Calculated properties

Compound  Space group  Case  Method  Atomic volume [Å³/atom]  experiment
Ca2SnTe3  Immm  +2% axial strain in the [010] direction  DFT (r2SCAN)  33  -
Br  Fmmm  at 2 GPa  rev-vdW-DF2  29  Br (Cmce) at ambient pressure: volume = 31.89 Å³/atom (5 K, diffraction)
Mg3Hf2  R-3m  -  r²SCAN+SOC  23  -
CsKCd2OSe2  Cm  -  DFT-PBEsol  27  -
SnSiO4  Cmmm  -  DFT-PBEsol  10  -
Sn3Ge2C  I-4m2  -  hybrid DFT (HSE06)  24  -
K3BP2  C2/c  -  BEEF-vdW  30  volume = 29.20 Å³/atom (diffraction)
Hf2Mo3Pt  R-3m  -  r²SCAN+SOC  18  -
In2Ga2P3As  P-4m2  -  HSE12s  23  -
Sc2ZrGa  Pmmm  -  PET-OMat-S (machine-learned potential)  21  -
InB4NAs4  R3m  -  vdW-DF2  15  -
SiSSe  C2/m  at 4 GPa  HSE06+D3  22  -
Ti8Ni2AgPd  I4/mmm  -  r²SCAN+rVV10  15  -
SrMgZnSi2  I-4m2  -  WC  20  -
Ti3NbPt2  P4/mmm  -  DFT (r2SCAN)  16  -
InGaSSe  P3m1  +0.75% biaxial strain in the (0001) plane  PET-OMAD-S+D3(BJ) (machine-learned potential)  24  -